Simulation summary

formula & symmetry & case & theory & volume per atom [Å^3/atom] & experiment \\
\hline
HfZn & Pm-3m & - & DFT-r2SCAN & 17.7 & - \\
tetragonal WReO$_6$ & P4/mmm & at p = 12 GPa & PET-MAD-S 1.6 (machine-learned potential) & 12.8 & - \\
PbMg2SSe2 & P-3m1 & - & r2SCAN+rVV10 & 22.1 & - \\
TaW2Mo & P2/m & +1.5% biaxial strain in the (001) plane & EAM (force field) & 16.6 & - \\
monoclinic W$_5$Mo$_2$C$_7$ & Cm & under uniaxial strain of +3.6% in the [001] direction & PET-OMAD-S (machine-learned potential) & 10.5 & - \\
tetragonal Sc$_2$InAlN$_4$ & P4/mmm & - & vdW-DF-cx & 11.2 & - \\
tetragonal KLaTi$_2$O$_6$ & P4/mmm & - & DFT-PBE & 12.2 & - \\
orthorhombic Ti$_2$TaMoSi$_4$ & Pmm2 & - & DFT-PBEsol & 14.7 & - \\
ilmenite-type LiNbO3 & R-3 & - & DFT-PBE & 11.4 & volume 11.26 Å³/atom (diffraction) \\
Ga4PN3 & P-43m & -1% biaxial strain in the (111) plane & GFN1-xTB (tight binding) & 15.0 & - \\
tetragonal Ca$_2$TiSiO$_6$ & P4/mmm & under uniaxial strain of +0.5% in the [110] direction & rigid-ion Morse (force field) & 10.6 & unstrained Ca2TiSiO6 (Fm-3m): volume 10.17 Å³/atom (diffraction) \\
orthorhombic CaMgMn$_2$Bi$_4$ & Pmm2 & - & DFT-PBEsol & 24.9 & - \\
orthorhombic AlC$_2$N & P222$_1$ & - & SevenNet-0 (machine-learned potential) & 8.2 & - \\
monoclinic Hg$_2$ZnTe$_3$ & C2 & under uniaxial strain of -0.5% in the [001] direction & PET-OMat-S (machine-learned potential) & 31.7 & - \\
rhombohedral ordered In$_{0.4}$Ga$_{0.6}$N & R3m & -3.6% equibiaxial strain in (0001) & DFT-PBEsol & 12.3 & - \\
tetragonal CsNaPdI$_2$Br$_4$ & I$\bar{4}$m2 & at p = 3 GPa & DFT (LDA) & 27.8 & - \\
cubic ordered Sn$_{0.5}$Ge$_{0.5}$ & F$\bar{4}$3m & - & optB88-vdW & 29.8 & - \\
hexagonal Ti$_3$V$_2$Ge$_3$ & P6$_3$/mcm & under uniaxial strain of -0.8% in the [0001] direction & MACE-MPA-0 (machine-learned potential) & 15.1 & - \\
Ge3Si3N8 & R3 & -1.5% uniaxial strain along [0001] & DFT-PBEsol & 10.3 & - \\
trigonal Cd$_2$SbBr & P3m1 & at p = 2 GPa & DFT (LDA) & 26.6 & - \\
tetragonal Ba$_2$ZrSnO$_6$ & P4/mmm & - & MACE-MPA-0 (machine-learned potential) & 15.0 & - \\
V2CoNiSi8 & R3m & +2% biaxial strain in the (0001) plane & rev-vdW-DF2 & 14.5 & - \\
tetragonal IrCoNiSi$_6$ & I4mm & at p = 3 GPa & MACE-MPA-0 (machine-learned potential) & 13.7 & - \\
orthorhombic YSc$_2$In$_2$N$_5$ & Imm2 & +2% equibiaxial strain in (001) & DFT-r2SCAN & 12.9 & - \\